{"compound": "WN", "space_group": "P63mc", "system": "-3.6% biaxial strain in the (0001) plane", "method": "DFT (PBE)", "remark": "without LO-TO splitting", "highest zone-center phonon [cm⁻¹]": 738}
{"compound": "1T-palladium ditelluride", "system": "pressure: 4 GPa", "method": "r2SCAN meta-GGA", "remark": "without LO-TO splitting", "highest zone-center phonon [cm⁻¹]": 188}
{"compound": "3R-cuprous chromite", "method": "r2SCAN meta-GGA", "remark": "not the ground state; without LO-TO splitting", "highest zone-center phonon [cm⁻¹]": 709, "measured": "highest zone-centre phonon = 702.7 cm⁻¹ (3-layer polytype, powder, Raman)"}
{"compound": "NbRuCa2O6", "space_group": "#87", "method": "MACE-MPA-0 (machine-learned potential)", "remark": "without LO-TO splitting", "highest zone-center phonon [cm⁻¹]": 740}
{"compound": "InGaAlAs3", "space_group": "P63mc", "method": "PET-OMat-S (machine-learned potential)", "remark": "without LO-TO splitting", "highest zone-center phonon [cm⁻¹]": 350}
{"compound": "Sc2Se2Te", "space_group": "R3m", "system": "-1.5% biaxial strain in the (0001) plane", "method": "PBE+D3(BJ)", "remark": "without LO-TO splitting", "highest zone-center phonon [cm⁻¹]": 281}
{"compound": "wurtzite cadmium telluride", "system": "(0001)-plane biaxial strain: +3%", "method": "DFT (PBE)", "remark": "without LO-TO splitting", "highest zone-center phonon [cm⁻¹]": 133, "measured": "unstrained CdTe (F-43m): highest zone-centre phonon = 141 cm⁻¹ (Raman scattering)"}
{"compound": "Sn3Se2Te", "space_group": "I4/mmm", "system": "on the lattice of Pb3Se2Te", "method": "DFT (PBEsol)", "remark": "without LO-TO splitting", "highest zone-center phonon [cm⁻¹]": 100}
{"compound": "TiZrBa2O6", "space_group": "#38", "system": "(100)-plane biaxial strain: -2%", "method": "DFT (PBE)", "remark": "without LO-TO splitting", "highest zone-center phonon [cm⁻¹]": 657}
{"compound": "WMoO6", "space_group": "P4mm", "method": "DFT-LDA", "remark": "without LO-TO splitting", "highest zone-center phonon [cm⁻¹]": 1040}
{"compound": "NbFeSb", "space_group": "F-43m", "method": "PET-OMat-S (machine-learned potential)", "remark": "without LO-TO splitting", "highest zone-center phonon [cm⁻¹]": 268}
{"compound": "yttrium chloride", "system": "sheet", "method": "r2SCAN meta-GGA", "remark": "without LO-TO splitting", "highest zone-center phonon [cm⁻¹]": 311}